DFT results

PET-OMAD-S (machine-learned potential) predicts that Ge$_{7}$S$_{3}$Se$_{4}$ (No. 160) has a lowest optical phonon at the zone centre (negative if imaginary) of 35.16 cm⁻¹, a mean lattice thermal conductivity at 300 K of 1.842 W/(m K), a lattice thermal conductivity across the c axis at 300 K of 2.052 W/(m K), a lattice thermal conductivity along the c axis at 300 K of 1.422 W/(m K) and a mean lattice thermal conductivity at 300 K with a single isotope of each element of 1.856 W/(m K). PET-OMat-S (machine-learned potential) gives AuCs$_{5}$I$_{4}$ (No. 139) a bulk modulus of 8 GPa. PBEsol predicts that LiICl$_{2}$ (No. 194) has an energy of formation of -1.05 eV/atom. r2SCAN gives ZnZr$_{3}$ (No. 223) an electron-phonon coupling constant λ of 0.688 and an electrons' mean free path at 300 K of 5.289 nm. HLE17 predicts that ZrCs$_{2}$Br$_{5}$I (No. 107) (remark: doubtful) has a mean electron mass of 2.58 m_e. optB88-vdW predicts that InPt$_{2}$Mg (No. 139) has a volume of 16.9 Å³/atom. PBEsol gives Ac$_{3}$KCs$_{2}$Te$_{6}$ (No. 12) (remark: without LO-TO splitting) a top optical phonon of 119 cm-1. PBEsol gives Zr4LiAg (P4/mmm) a density of states within about 0.4 eV of the Fermi level of 0.866 states/eV per atom and a highest zone-centre vibration of the computed cell of 376.5 cm⁻¹. BLYP gives SnPbIn$_{2}$K$_{2}$ (No. 99) a volume of 38.5 Å³/atom. PBEsol predicts that K$_{3}$ClBr$_{2}$ (No. 164) has a static permittivity of 5.3. SCAN+rVV10 predicts that GeCl4 (I-42m) has a volume of 28.1 Å³/atom. Experimentally, GeCl4 (P21/c) has a volume of 29.76 Å³/atom (193 K, diffraction). PBEsol predicts that half-Heusler CoZrAs has a hole mass (harmonic mean over directions) of 1.198 m_e, a shear modulus (Hill average) of 88.97 GPa, a Young's modulus (Hill average) of 226.9 GPa, an elastic constant C11 of 299.9 GPa and an elastic constant C12 of 102.1 GPa.